Ca₂ScTaO₆ [P4/mmm] was studied in DFT (PBE), where its density equals 5.104 g/cm³, its mean distance to the nearest neighbour equals 2.115 Å, its lattice constant a equals 4.014 Å, its lattice constant c equals 8.119 Å and its mean distance from the Sc site to its 6 nearest neighbours equals 2.040 Å.
Within DFT (PBEsol), CuMnSb [I4̄m2] (+3% uniaxial strain along [110]) is found to have a volume of 17.9 Å³ per atom.
SrFCl [P6₃/mmc] was studied in HSE06 hybrid DFT, where its calculated band gap equals 7.12 eV.
CuInTe2 [I-42d] was studied in DFT (PBE), where its volume equals 31.3 Å³ per atom. Experimentally, it has a volume of 29.33 Å³/atom (diffraction).
Within DFT (PBE), TaNbAsP [Imm2] (-3% biaxial strain in the (001) plane) is found to have a density of states within about 0.2 eV of the Fermi level of 0.148 states/eV per atom, an energy relative to the unstrained cell of 34.01 meV/atom and a mean in-plane stress, positive in tension of -10.86 GPa.
Within DFT (PBE), Ti2PtNiSi4 [Pm] (-0.8% biaxial strain in the (001) plane) is found to have a lattice constant a of 5.374 Å, a lattice constant b of 3.636 Å, a lattice constant c of 6.062 Å, a density of 6.475 g/cm³, a mean distance to the nearest neighbour of 2.408 Å and a shortest distance from Si to its first shell of neighbours of 2.293 Å.
GaAlAs₂ [Cm] (Cm order) was studied in GFN1-xTB (tight binding), where its energy relative to the Pmn21 order equals -0.644 meV/atom.
manganese monosulfide (MnS) [P6₃/mmc] was studied in DFT (PBEsol) (remark: not the ground state; doubtful), where its density of states within about 0.2 eV of the Fermi level equals 0.594 states/eV per atom and its largest spin moment on one atom equals 1.948 μB. In experiments on MnS (Fm-3m), the ordered moment is 4.54 μB (for Mn, at 4.2 K, by neutron diffraction).
Within r²SCAN+rVV10, GePb₃C₆ [R3m] is found to have a density of states within about 0.2 eV of the Fermi level of 0.181 states/eV per atom.
Within PET-OMat-S (machine-learned potential), Nb₂CN [P3̄m1] (P-3m1 order with 8% unlike pairs) is found to have a formation energy of -0.77 eV per atom.
Co₂Pd₃Si₁₀ [I4/mmm] was studied in r2SCAN meta-GGA, where its volume equals 14.4 Å³ per atom.
Hf₂IrAgSn₂ [R3m] was studied in HSE06@PBE, where its calculated band gap equals 1.03 eV.